Computed values

| formula | space group | method | calculated band gap [eV] | measured |
|---|---|---|---|---|
| Ba2Sr6PdPt | Fm-3m | r2SCAN | 0.00 | - |
| monoclinic PuO(OH) | P2_1/m | r2SCAN+U | 1.67 | - |
| rhombohedral ScIr2Ga4 | R-3m | r2SCAN | 0.00 | - |
| tetragonal Cu3AlTe4 | I-42m | HSE06 | 0.00 | - |
| hexagonal Co3TiO8 | P6_3mc | r2SCAN+U | 1.52 | - |
| tetragonal Li4RhCuSn2 | P-4m2 | HSE06 | 0.00 | - |
| orthorhombic CaNiSnO(PO4)2 | Pnma | HSE06 | 4.52 | - |
| Ca2IrPdP2 | Pmc21 | r2SCAN | 0.00 | - |
| RbKSr2Bi2 | P4mm | r2SCAN+rVV10 | 1.10 | - |
| Li2ScSbO | P4/mmm | HSE06 | 0.00 | - |
| tetragonal Cs2AsBr5 | I4mm | HSE06 | 3.34 | - |
| chalcopyrite magnesium silicon nitride | - | HSE06 | 4.74 | MgSiN2 (wurtzite-type superstructure, orthorhombic, Pna21): band gap = 5.6 eV (powder, X-ray absorption and emission spectroscopy) |
| monoclinic C6H12ClNO3 | P2_1 | HSE06 | 6.20 | - |
| monoclinic MgV4O8 | C2 | HSE06 | 1.95 | - |
| cubic Rh6In2C | Fm-3m | HSE06 | 0.00 | - |
| monoclinic AcIn2PuTe4 | P2/m | r2SCAN+rVV10 | 0.25 | - |